Calculated properties

## chalcopyrite silver aluminum disulfide, Ti(Al) defect, 1 in 8
HLE17 results
total magnetization of the cell: 1 μ_B
largest local spin magnetic moment μ_spin: 1.000 μ_B

## rhombohedral ScCuO₂
revPBE0 results
theoretical width of the largest electronic gap close to E_F: 4.380 eV
theoretical occupied-unoccupied gap: 4.380 eV
measured: optical gap 3.88 eV (3-layer polytype, powder, UV-vis absorption spectra)

## In₂SSe₂, Te(Se) defect (site 1 of 2) in a sheet, 1 in 8
DFT-PBEsol results
E_vac − E_VBM: 5.73 eV

## ordered Al₁.₅Ga₀.₅SiO₅ [Cm]
DFT-PBEsol results
remark: doubtful: two programs disagree under PBEsol
reciprocal of the direction-averaged inverse hole effective mass: 2.248 m0

## GeBi₂Te₄ [R3̄m], Hg(Bi) defect, 1 in 8
DFT-r2SCAN results
remark: doubtful: it includes the strain energy of another functional's geometry
substitutional energy: 0.91 eV

## NbWSiC₃ [P3m1]
DFT-HSE06 results
electronic density of states near the Fermi level (within about 0.4 eV): 0.291 states/eV per atom

## Sc₂TiVO₆ [R3], Hf(Sc) defect (site 2 of 2), 12.5% Hf
HLE16 results
remark: not the ground state
total magnetization of the cell: 13 μ_B
largest local spin magnetic moment μ_spin: 2.689 μ_B

## Pb3O4 [Pbam], Hf substituting for Pb (site 1 of 2), 1 in 12
DFT (LDA) results
theoretical width of the largest electronic gap close to E_F: 1.023 eV
theoretical occupied-unoccupied gap: 1.023 eV
measured: undoped Pb3O4 (P42/mbc): band gap 2.1 eV (diffuse reflectance spectroscopy)

## SnGe₂As₄ [P4̄2m], Pb(Sn) defect, 1 in 4
DFT-r2SCAN results
a-axis lattice constant: 5.531 Å
c: 5.769 Å
average distance from the impurity site to the 4 nearest atoms: 2.716 Å
ΔV_atom/V_atom: 0.837 %

## Ca₂Pt₃Cu [R3̄m], neutral Pt(Ca) defect, 24-atom cell
DFT-r2SCAN results
mean outward displacement of first-shell atoms from the defect site: -0.061 Å
maximum atomic displacement in the host lattice: 0.242 Å

## MgSc2MnO6 [R-3], (11-20) surface, 5.3 Å film
DFT-HSE06 results
mean NN distance: 1.910 Å
slab thickness between the outermost nuclei: 4.400 Å
minimum nearest-neighbour distance: 1.771 Å

## ordered KHfBr₀.₅Cl₂.₅ [Amm2]
MS-B86bl results
remark: doubtful: it includes the strain energy of another functional's geometry
ΔH_f: -1.38 eV atom⁻¹

## HgP2 [P63/mmc], Ag substituting for Hg, 12.5% Ag
DFT-PBEsol results
electronic density of states near the Fermi level (within about 0.4 eV): 0.208 states/eV per atom

## K₂IrCl₂Br₄ [C2/m]
WC results
theoretical band-gap energy: 0.00 eV

## Mo₃VTeSSe₆ [Pm]
r2SCAN+D3(BJ) results
mean nearest-neighbour (NN) distance of sulfur for a coordination number of 3: 2.406 Å
mean nearest-neighbour (NN) distance of tellurium for a coordination number of 3: 2.709 Å

## SbSeCl [C2/m], nanosheet, 2 layers
rVV10 results
cleavage energy: 0.35 J m-2